Calculations on cubic CdMgGa₄O₈ [F4̄3m] with DFT-LDA yield an electron effective mass of 0.24 electron masses.
With HSE06 hybrid DFT, we obtain for CuPt-ordered In₂PAs [R3m] a calculated smallest direct gap of 0.866 eV.
With MACE-MPA-0 (machine-learned potential), we obtain for Hg2ZnTe3 [Imm2] (-1.5% uniaxial strain along [100]) an energy relative to the unstrained cell of 1.058 meV/atom and a uniaxial stress, positive in tension of -0.656 GPa.
With HSE06@PBE, we obtain for spinel MgRh₂O₄ [Fd3̄m] a calculated band gap of 2.9 eV.
With PBE+D3(BJ), we obtain for orthorhombic ScB₃N₄ [Pmm2] a density of 2.769 g/cm³, a mean distance to the nearest neighbour of 1.498 Å, a lattice constant a of 2.634 Å, a lattice constant b of 5.453 Å, a lattice constant c of 5.572 Å and a mean distance from the Sc site to its 3 nearest neighbours of 1.961 Å.
Calculations on KLaZr2O6 [Pmm2] with r2SCAN meta-GGA (remark: doubtful) yield a hole mass (harmonic mean over directions) of 2.086 m_e.
Calculations on hexagonal Zn₄InGaO₇ [P6₃/mmc] (+2.4% biaxial strain in the (0001) plane) with MACE-MPA-0 (machine-learned potential) yield a volume of 13 Å³ per atom.
With MACE-MPA-0 (machine-learned potential), we obtain for cubic V [Im3̄m] a volume of 13 Å³ per atom. In the lab, it shows a volume of 13.85 Å³/atom (300 K, diffraction).
With DFT (PBE), we obtain for monoclinic SnGeSi₄O₁₂ [C2] (-1% biaxial strain in the (001) plane) a calculated smallest direct gap of 3.717 eV.
With DFT (PBE), we obtain for rutile TeO₂ a bulk modulus of 145 GPa. In the lab, TeO2 (tetragonal, P41212) shows a bulk modulus of 47.35 GPa (298 K, adiabatic, Hill average from single-crystal constants, ultrasonic pulse).
Calculations on rhombohedral ScIn₂GaO₆ [R3] with MACE-MPA-0+D3(BJ) (machine-learned potential) yield a lowest optical phonon at the zone centre (negative if imaginary) of 131.6 cm⁻¹.
With PBE+U, we obtain for orthorhombic Gd₂LaAu₄Al₄ [Immm] a magnetic moment of 1.4 μB per atom.
With PET-OMat-S (machine-learned potential), we obtain for K2NiF4-type Ba₂PbO₄ (at 20 GPa) (remark: without LO-TO splitting) a highest zone-center phonon of 738 cm⁻¹.
Calculations on ZnTiO2Cl2 [Pmm2] with PBE+D3(BJ) yield a formation energy of -2.0 eV per atom.
With AM05, we obtain for L10 MnGa (at 3 GPa) a magnetic moment of 1.2 μB per atom.
With SevenNet-0 (machine-learned potential), we obtain for calcite CaCO₃ a volume of 13 Å³ per atom. Experiment gives it a volume of 12.26 Å³/atom (diffraction).
With MACE-MPA-0 (machine-learned potential), we obtain for monoclinic HfZr₇N₈ [C2/m] a shear modulus (Hill average) of 128.2 GPa, a Young's modulus (Hill average) of 329.0 GPa, a Poisson's ratio (Hill average) of 0.283, a longitudinal speed of sound in a polycrystal of 7.314 km/s, a transverse speed of sound in a polycrystal of 4.022 km/s and an elastic Debye temperature of 580.3 K.
With DFT (PBEsol), we obtain for monoclinic SiGe₅N₈ [Pm] (+3% biaxial strain in the (001) plane) an electron effective mass of 0.24 electron masses.
With HSE06 hybrid DFT, we obtain for A-type Y2O3 [P-3m1] a calculated band gap of 5.8 eV. As measured, Y2O3 (Ia-3) has a band gap of 5.6 eV (approximate).
Calculations on rhombohedral PtAu [R3̄m] with DFT (PBEsol) yield a density of states within about 0.2 eV of the Fermi level of 0.584 states/eV per atom, a mean Fermi velocity of 6.346 10⁵ m/s, a shear modulus (Hill average) of 53.64 GPa, a Young's modulus (Hill average) of 149.3 GPa, an elastic constant C11 of 341.2 GPa and an elastic constant C12 of 183.5 GPa.
Calculations on MgCuO2 [P-6m2] with DFT (PBE) yield a density of states within about 0.2 eV of the Fermi level of 0.451 states/eV per atom, a mean Fermi velocity of 2.911 10⁵ m/s and a spin polarisation near the Fermi level of 9.83 %.
Calculations on rhombohedral GaAlPSb [R3m] (+2% biaxial strain in the (0001) plane) with B3LYP yield a calculated band gap of 1.3 eV.
With r²SCAN+D3(BJ), we obtain for orthorhombic WMo₃S₆Te₂ [Imm2] (remark: doubtful: two programs disagree under rev-vdW-DF2) a hole mass (harmonic mean over directions) of 2.916 m_e.
With DFT (PBE), we obtain for trigonal Ti₅NbC₃N₃ [P3m1] a density of states within about 0.4 eV of the Fermi level of 0.335 states/eV per atom.
Calculations on NiCu [Pm-3m] with DFT (PBE) yield a mean Fermi velocity of 2.155 10⁵ m/s and a largest spin moment on one atom of 0.172 μB.
Calculations on rhombohedral AgCrSeTe [R3m] (+1.5% biaxial strain in the (0001) plane) with DFT (PBEsol) yield a volume of 23 Å³ per atom.
Calculations on cubic Cs₂InScBr₆ [Fm3̄m] with CHGNet 0.3.0+D3(BJ) (machine-learned potential) yield a volume of 39 Å³ per atom.
Calculations on L12 PtNi₃ (on the lattice of PtCu3) with EAM (force field) yield a shear modulus (Hill average) of 61.04 GPa, a Young's modulus (Hill average) of 164.4 GPa, an elastic constant C11 of 224.8 GPa, an elastic constant C12 of 155.2 GPa, an elastic constant C44 of 88.88 GPa and a Poisson's ratio (Hill average) of 0.346.
Calculations on orthorhombic Cs₂Pb₂I₃Br₃ [Pmm2] with SevenNet-l3i5 (machine-learned potential) yield a formation energy of -1.3 eV per atom.
Calculations on monoclinic AgCu₃As₄S₄ [Pm] (-3% biaxial strain in the (001) plane, other dimensions held) with DFT (PBEsol) yield a density of states within about 0.4 eV of the Fermi level of 0.100 states/eV per atom, an energy relative to the unstrained cell of 20.31 meV/atom and a mean in-plane stress, positive in tension of -5.713 GPa.
Calculations on hexagonal Ni₄PtGe [P6̄m2] with MACE-MPA-0 (machine-learned potential) yield a bulk modulus of 190 GPa.
Calculations on trigonal Cu₂AsCl [P3m1] (+2% biaxial strain in the (0001) plane) with MACE-MPA-0 (machine-learned potential) yield a volume of 18 Å³ per atom.